{"formula": "Sb4Se3Te3", "case": "ultrathin sheet, +1.5% biaxial strain in its plane", "xc": "r²SCAN", "theoretical minimum direct band gap [eV]": 1.056}
{"formula": "CsRbCu2Hf2N4", "sg": "I-42m", "case": "+1% biaxial strain in the (001) plane", "xc": "optB88-vdW", "theoretical minimum direct band gap [eV]": 0.797}
{"formula": "Mn5Cu4As4", "sg": "C2/m", "xc": "PBE", "V/N [Å3/atom]": 14.1}
{"formula": "WMoAl10", "sg": "P312", "case": "at 16 GPa", "xc": "PBEsol", "average DOS within approximately ±0.4 eV of the Fermi level [states/eV per atom]": 0.165}
{"formula": "titanium", "sg": "P6/mmm", "case": "+1% uniaxial strain along [11-20]", "xc": "PBE", "remark": "without LO-TO splitting", "top zone-centre optical mode [1/cm]": 218}
{"formula": "NbWMo2", "sg": "P2/m", "case": "+2% biaxial strain in the (001) plane", "xc": "WC", "theoretical energy band gap [eV]": 0.00}
{"formula": "VCo2AlO6", "sg": "R3", "xc": "MACE-MPA-0 (machine-learned potential)", "lowest zone-center optical phonon frequency (negative if imaginary) [1/cm]": 30.66}
{"formula": "Ga2AlB3Sb6", "sg": "P3m1", "xc": "PBE+D3", "average DOS within approximately ±0.4 eV of the Fermi level [states/eV per atom]": 0.403}
{"formula": "tungsten monophosphide", "sg": "P-6m2", "xc": "r²SCAN", "lattice constant a [Å]": 3.236, "unit-cell edge length c [Å]": 3.193, "calculated density [g/cc]": 12.32, "average nearest-neighbor distance [Å]": 2.457, "shortest W nearest-neighbor distance [Å]": 2.457, "measured": "WP (MnP type, Pnma): density = 12.06 g/cm³ (direct density measurement)"}
{"formula": "titanium orthosilicate", "sg": "I41md", "case": "+1.5% biaxial strain in the (100) plane", "xc": "rigid-ion Morse (force field)", "total energy per atom referenced to zero strain [meV atom⁻¹]": 7.160, "mean in-plane stress σ_∥ (positive = tensile) [GPa]": 7.902}
{"formula": "BaCaMn2O6", "sg": "P4/mmm", "case": "+1.5% biaxial strain in the (001) plane", "xc": "PW91", "remark": "not the ground state; doubtful", "average DOS within approximately ±0.2 eV of the Fermi level [states/eV per atom]": 0.298, "spin polarization near E_F [%]": 93.07}
{"formula": "Sr3FeWO7", "sg": "I4mm", "xc": "SevenNet-l3i5 (machine-learned potential)", "c44 [GPa]": 49.61, "Poisson's ratio (Voigt–Reuss–Hill average)": 0.286, "v_L (polycrystal) [km s⁻¹]": 5.586, "v_t (polycrystal) [km s⁻¹]": 3.059, "Θ_D (elastic) [K]": 418.8}
{"formula": "CuZr", "sg": "Cm", "xc": "PBE", "V/N [Å3/atom]": 17.6}
{"formula": "zirconium titanate", "sg": "I-4m2", "case": "-1% biaxial strain in the (001) plane", "xc": "PBE", "effective mass of electrons [m_0]": 0.79}
{"formula": "Cu2IrGa", "sg": "Fm-3m", "case": "at 5 GPa", "xc": "PBE", "average DOS within approximately ±0.2 eV of the Fermi level [states/eV per atom]": 0.438, "average Fermi velocity [10⁵ m/s]": 6.940}
{"formula": "Zn3STe2", "sg": "Cm", "case": "-3% biaxial strain in the (010) plane", "xc": "PBE", "lattice constant a [Å]": 7.035, "b-axis length [Å]": 12.86, "unit-cell edge length c [Å]": 7.035, "calculated density [g/cc]": 5.345, "average nearest-neighbor distance [Å]": 2.453, "shortest Te nearest-neighbour distance [Å]": 2.556}
{"formula": "WMoSe4", "case": "ultrathin sheet, on the lattice of WMoS4", "xc": "GLLB-SC", "hole conductivity effective mass (directional harmonic mean) [m_0]": 0.637}
{"formula": "Ti3AlN", "sg": "Pm-3m", "case": "+3% uniaxial strain along [110]", "xc": "PBE", "lowest zone-center optical phonon frequency (negative if imaginary) [1/cm]": 125.6}
{"formula": "ScAlN2", "sg": "P-3m1", "case": "+1.5% biaxial strain in the (0001) plane", "xc": "PET-OMAD-S (machine-learned potential)", "total energy per atom referenced to zero strain [meV atom⁻¹]": 7.203, "mean in-plane stress σ_∥ (positive = tensile) [GPa]": 7.756}
{"formula": "TaMo3C4", "sg": "Pm-3m", "case": "on the lattice of TaTi3C4", "xc": "r²SCAN", "Poisson's ratio (Voigt–Reuss–Hill average)": 0.278, "v_L (polycrystal) [km s⁻¹]": 7.764, "v_t (polycrystal) [km s⁻¹]": 4.305, "Θ_D (elastic) [K]": 653.4}
{"formula": "CdZrN2", "sg": "R-3m", "xc": "PBE", "theoretical minimum direct band gap [eV]": 2.099}
{"formula": "Ti2Ga", "sg": "P63/mmc", "case": "+1% uniaxial strain along [11-20]", "xc": "PBE", "V/N [Å3/atom]": 16.3, "measured": "unstrained Ti2Ga (P63/mmc): volume = 16.15 Å³/atom (diffraction)"}
{"formula": "trigonal tellurium", "sg": "P3121", "xc": "optB88-vdW", "c44 [GPa]": 33.80, "Poisson's ratio (Voigt–Reuss–Hill average)": 0.243, "v_L (polycrystal) [km s⁻¹]": 2.865, "v_t (polycrystal) [km s⁻¹]": 1.669, "Θ_D (elastic) [K]": 169.0, "measured": "C44 = 31.2 GPa (trigonal, single crystal), Poisson's ratio = 0.33 (hexagonal), longitudinal speed of sound = 2.61 km/s, transverse speed of sound = 1.41 km/s (polycrystal, 98% dense, ultrasonic pulse-echo), Debye temperature = 153 K (low-temperature value)"}
{"formula": "Ni2InBi", "sg": "P4mm", "xc": "PBEsol", "lattice constant a [Å]": 3.594, "unit-cell edge length c [Å]": 5.364, "calculated density [g/cc]": 10.57, "average nearest-neighbor distance [Å]": 2.544, "shortest Bi nearest-neighbour distance [Å]": 2.578, "distance from Bi to its farthest first-shell neighbor [Å]": 2.786}
{"formula": "CaSnTi2O6", "sg": "Amm2", "xc": "r²SCAN", "remark": "doubtful: it includes the strain energy of another functional's geometry", "E_f [eV/atom]": -3.00}
{"formula": "In2SeS", "sg": "P-6m2", "xc": "SevenNet-l3i5+D3(BJ) (machine-learned potential)", "c44 [GPa]": 7.57}
{"formula": "CdVO3", "sg": "Cmcm", "xc": "MACE-MPA-0 (machine-learned potential)", "V/N [Å3/atom]": 17.0, "measured": "CdVO3 (Pnma): volume = 13.39 Å³/atom (diffraction)"}
{"formula": "InGa2Al3P6", "sg": "Pm", "case": "+1.5% biaxial strain in the (010) plane, other dimensions held", "xc": "PBEsol", "average nearest-neighbor distance [Å]": 2.399, "shortest Ga nearest-neighbour distance [Å]": 2.381, "distance from Ga to its farthest first-shell neighbor [Å]": 2.406}
{"formula": "Pd3Co3GeSi2", "sg": "P-6", "case": "spins ferromagnetic", "xc": "PBEsol", "magnetization M [μ_B/atom]": 0.23}
{"formula": "GaAl3As4", "sg": "Cc", "xc": "PBEsol", "E_rel (reference: Cm ordering, 42% unlike pairs) [meV atom⁻¹]": -0.006}
{"formula": "AgZr2", "sg": "I4/mmm", "xc": "MACE-MPA-0 (machine-learned potential)", "E_f [eV/atom]": -0.11}
{"formula": "TiRuP", "sg": "P-62m", "case": "at 2 GPa", "xc": "PBEsol", "V/N [Å3/atom]": 13.3}